Compound; Symmetry; System; Functional; Remark; Result; measured
LiTiCoSi; F-43m; -; r2SCAN meta-GGA; -; "ρ_calc 5.08 g cm⁻³; energy above the convex hull of competing phases -16 meV/atom; cohesive energy (E_coh) 4.50 eV atom⁻¹"; -
WO(PO4); C2/c; -; the RPA on the spins' coupling (on r²SCAN+U's orbitals); -; E_AFM − E_FM (RPA) -11 meV per magnetic atom; -
C15 YCo2; -; -; r2SCAN meta-GGA; -; heat of formation -0.08 eV atom⁻¹; -
MgAl2; I41/amd; -; r2SCAN meta-GGA; -; bulk modulus K 69 GPa; -
MgTi5N6; C2/m; -; r2SCAN meta-GGA; -; "ρ_calc 5.07 g cm⁻³; energy above the convex hull of competing phases -8 meV/atom; cohesive energy (E_coh) 6.32 eV atom⁻¹; N(E_F) 0.34 per eV per atom"; -
NaBr; P63/mmc; -; HSE06 hybrid DFT; -; calculated bandgap 5.19 eV; NaBr (NaCl structure, Fm-3m): band gap 7.5 eV (approximate value)
Ti3Pd5; P4/mmm; -; r2SCAN meta-GGA; -; heat of formation -0.63 eV atom⁻¹; -
NiSeO3; Pnma; -; r²SCAN+U+rVV10; -; "site magnetic moment (max.) 1.71 μ_B; magnetization 0.00 T; energetic preference for ferromagnetism over the lowest-lying alternative ordering -20.7 meV per magnetic atom"; ordered moment 2.11 μB (for Ni, 2.3 K, neutron powder diffraction)
C15 ScAl2; Fd-3m; -; r2SCAN meta-GGA; -; magnetic moment per atom 0.00 μB per atom; -
Hf2GaN; P63/mmc; (10-12) surface; r2SCAN meta-GGA; -; surface energy 1.92 J m⁻²; -
AlVO3; R-3; -; HSE06 hybrid DFT; -; heat of formation -2.94 eV atom⁻¹; -
YInTe3; Cmc21; -; r²SCAN+rVV10; -; magnetic moment per atom 0.00 μB per atom; -
ZnMnO3; R-3; -; HSE06 hybrid DFT; -; calculated bandgap 3.45 eV; -
strontium oxyorthosilicate; I4/mcm; -; diffusion Monte Carlo on cohesion (with LDA's fixed nodes, against r²SCAN); -; diffusion Monte Carlo correction to the cohesive energy -0.03 eV atom⁻¹; -
wolframite-type ScTaO4; P2/c; -; r2SCAN meta-GGA; -; calculated bandgap 4.64 eV; -
ThMoC2; Pnma; -; r2SCAN meta-GGA; -; "ρ_calc 10.28 g cm⁻³; energy above the convex hull of competing phases 12 meV/atom; cohesive energy (E_coh) 7.04 eV atom⁻¹; N(E_F) 0.22 per eV per atom"; -
NaAlTe2; I4/mcm; -; r²SCAN+rVV10; -; "ρ_calc 4.42 g cm⁻³; energy above the convex hull of competing phases -5 meV/atom; cohesive energy (E_coh) 3.28 eV atom⁻¹"; -
Ag4HfTe4; I-42m; -; r2SCAN meta-GGA; -; "ρ_calc 6.80 g cm⁻³; energy above the convex hull of competing phases 29 meV/atom; cohesive energy (E_coh) 3.36 eV atom⁻¹"; -
chalcopyrite MgSnAs2; I-42d; -; G0W0 with spin-orbit coupling; -; calculated bandgap 1.42 eV; -
ZnMn2Ti3(PO4)6; R3; -; HSE06 hybrid DFT; -; "calculated min. direct gap 3.69 eV; ρ_calc 3.33 g cm⁻³; energy above the convex hull of competing phases 18 meV/atom"; -
Zr6ZnSn; Pm-3; -; r2SCAN meta-GGA; -; "ρ_calc 7.03 g cm⁻³; energy above the convex hull of competing phases 44 meV/atom; cohesive energy (E_coh) 5.11 eV atom⁻¹; N(E_F) 1.02 per eV per atom"; -
Co8Pt3; I4/mmm; -; r2SCAN meta-GGA; -; "ρ_calc 13.06 g cm⁻³; energy above the convex hull of competing phases 84 meV/atom; cohesive energy (E_coh) 5.02 eV atom⁻¹; N(E_F) 0.75 per eV per atom"; -
NbRuB3; Cmcm; -; r2SCAN meta-GGA; -; heat of formation -0.60 eV atom⁻¹; -
manganese orthoarsenate; P21/c; -; r²SCAN+U; the magnetic order is undecided; "site magnetic moment (max.) 4.25 μ_B; magnetization 0.34 T; energetic preference for ferromagnetism over the lowest-lying alternative ordering -9 meV per magnetic atom"; -
rock salt lead sulphide; -; -; r²SCAN+rVV10; -; calculated bandgap 0.58 eV; band gap 0.4 eV (bulk)
KLiBeH4; Pnma; -; r2SCAN meta-GGA; -; magnetic moment per atom 0.00 μB per atom; -
ordered BeGeAs1.5P0.5; C2; -; r2SCAN meta-GGA; -; heat of formation -0.27 eV atom⁻¹; -
NaGaP; C2/m; -; r2SCAN meta-GGA; -; "rigidity modulus 22 GPa; Young's modulus of elasticity 56 GPa"; -
LaAs5O9; Cm; -; G0W0 with spin-orbit coupling; -; calculated bandgap 3.53 eV; -
Tm2Ni3In5 (1 5 0); Cmc21; spin-unpolarized; r2SCAN meta-GGA; -; surface energy 1.24 J m⁻²; -
Ca2VO3; P-3m1; transition: Néel; HSE06 fit to orders; -; Weiss temperature θ from exchange constants fitted to HSE06 spin-configuration energies -595 K; -
Sr3Ni2H9; I4/mmm; -; r2SCAN meta-GGA; -; bulk modulus K 62 GPa; -